| formula | symmetry | measured | theory | result |
|---|---|---|---|---|
| LuScGe2O7 | C2, #5 | - | PBEsol | Debye temperature from elastic constants 418.5 K |
| Cu2Se | Pn-3m, #224 | Cu2Se (F-43m): volume = 16.60 Å³/atom (diffraction) | LAK | volume per atom 25 Å³/atom |
| La4IrZn3 | P4/mmm | - | r2SCAN+SOC | N(E) within ~0.2 eV of E_F 0.711 states/eV per atom |
| CsSbS2 | R-3m, #166 | CsSbS2 (P21/c): volume = 32.64 Å³/atom (diffraction) | HSE06 | volume per atom 29 Å³/atom |